Cs2HgSe2 (Pbam): theory against experiment

Volume: calculated: PBE0 42.7 Å³/atom; GGA-PBE 43.69 Å³/atom; revTPSS 42.17 Å³/atom; LDA 37.09 Å³/atom; PBE+D3 40.66 Å³/atom; vdW-DF2 44.75 Å³/atom; LAK 42.42 Å³/atom; r2SCAN-L 41.64 Å³/atom; SCAN 41.19 Å³/atom; HSE06 42.85 Å³/atom; r2SCANh 41.71 Å³/atom; r²SCAN 41.8 Å³/atom; revPBE 48.22 Å³/atom; GGA-PBEsol 39.73 Å³/atom | experiment: 39.83 Å³/atom (100 K, diffraction)
Band gap: calculated: vdW-DF2 1.42 eV; rVV10 1.60 eV; PBE0 3.46 eV; G₀W₀@HSE06, on the r2SCAN+rVV10 structure 3.92 eV; LDA 1.89 eV; QSGW, on the r2SCAN+rVV10 structure 4.40 eV; LAK, on the r2SCAN+rVV10 structure 2.40 eV; GLLB-SC, on the r2SCAN+rVV10 structure 3.85 eV; G₀W₀@r2SCAN, on the r2SCAN+rVV10 structure 3.74 eV; HSE06 2.85 eV; r2SCANh 2.85 eV; HSEsol 2.79 eV; r²SCAN 2.27 eV; B3LYP, on the r2SCAN+rVV10 structure 3.21 eV | experiment: 2.9 eV (powder, diffuse reflectance); 3.0 eV (optical gap, at an unstated temperature, by diffuse reflectance, on a powder)